First-principles data

DFT (PBE) predicts that cubic Fe2CoGa in F-43m, cubic has a lattice parameter a of 5.731 Å.
r²SCAN+U, at 300 K with vibrations predicts that ferrosilite (FeSiO3) in Pbca, orthorhombic has a volume of 11.2 Å^3/atom. Experiment gives it a volume of 10.94 Å³/atom (297 K, diffraction).
BEEF-vdW predicts that orthorhombic K3SbS4 has an enthalpy of formation of -0.96 eV atom⁻¹.
r2SCAN meta-GGA predicts that full-Heusler Ru2VGe has a lattice parameter a of 5.994 Å.
revTPSS predicts that PbAlO(BO3) in Pnma has a compression modulus of 79 GPa.
HSE06+D3 gives YAg2 in I4/mmm a lattice parameter a of 3.649 Å and a lattice parameter c of 9.088 Å. Experiment gives it a = 3.701, c = 9.201 Å (MoSi2 type).
PBE+D3 predicts that orthorhombic LaScO3 in Pnma has a lattice parameter a of 5.792 Å, a b of 8.082 Å and a lattice parameter c of 5.666 Å. In experiments on it, a = 5.791, b = 8.095, c = 5.68 Å (diffraction, on the paper's own axes).
HSEsol predicts that jalpaite (Ag3CuS2) has a volume of 17.7 Å^3/atom. In experiments on it, the volume is 18.41 Å³/atom (diffraction).